First-principles data

Calculations on NbNiGe2Si2 (space group C2) (at 5 GPa) with PET-OMat-S (machine-learned potential) yield a mean atomic volume of 14.5 Å^3/atom. Calculations on WVN2 (space group P63/mmc) with PBE yield a mean atomic volume of 9.4 Å^3/atom. With PET-OMat-S (machine-learned potential), we obtain for MgZn5Bi4 (space group P-42m) a mean atomic volume of 29.5 Å^3/atom. Calculations on RuPt (space group P-6m2) (+3% biaxial strain in the (11-20) plane, other dimensions held) with PBEsol yield a computed electronic band gap of 0.00 eV. Calculations on Ga3Al3P5As (space group Pmm2) (+0.5% uniaxial strain along [100]) with GFN1-xTB (tight binding) yield a mean atomic volume of 22.1 Å^3/atom. Calculations on ordered In0.5Ga0.25Al0.25N (space group Pc) (+0.8% biaxial strain in the (001) plane) with PBEsol yield a longest N bond length in the first coordination shell of 2.167 Å and an out-of-plane strain ε⊥ for the (001) orientation of -0.431 %. Calculations on palladium monogermanide (PdGe) (space group P63/mmc) with PET-MAD-S 1.6 (machine-learned potential) yield a mean atomic volume of 20.2 Å^3/atom. Experimentally, PdGe (Pnma) has a volume of 15.75 Å³/atom (diffraction). With vdW-DF-C09, we obtain for CsKZnSe2 (space group P-4m2) a computed direct band gap of 1.035 eV. With PBE, we obtain for Pb3Hg2Te5 (space group C2/m) (+1.2% biaxial strain in the (100) plane) a computed electronic band gap of 0.00 eV. With r2SCAN+rVV10, we obtain for Sn2GeSi (space group R3m) a D(E) averaged from about 0.2 eV below to about 0.2 eV above EF of 0.149 states/eV per atom. Calculations on cubic SrTiO3 (space group Pm-3m) (at 2 GPa) with PBE yield a computed electronic band gap of 1.85 eV. When SrTiO3 (cubic perovskite, Pm-3m) at ambient pressure is measured, the band gap is 3.2 eV. With PBE, we obtain for Sn (space group Fm-3m) a D(EF) of 0.556 states/eV per atom, a ⟨vF⟩ of 14.46 10⁵ m/s, a G_VRH of 5.83 GPa, a Hill-averaged Young's modulus of 16.77 GPa, an elastic stiffness constant C11 of 47.24 GPa and an elastic stiffness constant C12 of 45.42 GPa. In experiments on Sn (I41/amd), the shear modulus is 18 GPa. In experiments on Sn (β, I41/amd), the Young's modulus is 54 GPa. With PET-MAD-S 1.6 (machine-learned potential), we obtain for ordered Sc0.875In0.125N (space group C2/m) a mean atomic volume of 11.5 Å^3/atom. Calculations on Sr3VIr2O9 (space group P63/mmc) with PBE+U yield a ΔHf of -2.30 eV per atom. Calculations on ordered MgZr0.5Ti0.5O3 (space group I4mm) with r²SCAN yield a mean atomic volume of 13.5 Å^3/atom. With r²SCAN, we obtain for W3Pt2Si4 (space group C2/m) a ⟨d⟩ from the Pt site to its 14 NNs of 2.876 Å.